{"formula": "Pt2Cu3", "sg": "R-3m, no. 166", "case": "+2.4% (0001) biaxial strain, out-of-plane dimension fixed", "xc": "DFT (r2SCAN)", "lowest optical phonon at the zone centre (negative if imaginary) [cm⁻¹]": 44.19}
{"formula": "cubic Ba2BiTaO6", "sg": "Fm-3m, no. 225", "xc": "r²SCAN-L", "calculated smallest direct gap [eV]": 2.834, "lab value": "Ba2BiTaO6 (R-3): band gap = 3.2 eV (film, 40 nm, optical absorption)"}
{"formula": "AuPO4", "sg": "C2/c, no. 15", "xc": "rVV10", "remark": "doubtful: it relaxed to a cell whose proportions differ from the given one's by over 8%", "formation energy [eV/atom]": -1.37}
{"formula": "Al4Sb3N", "sg": "Cm, no. 8", "xc": "HISS", "calculated band gap [eV]": 0.00}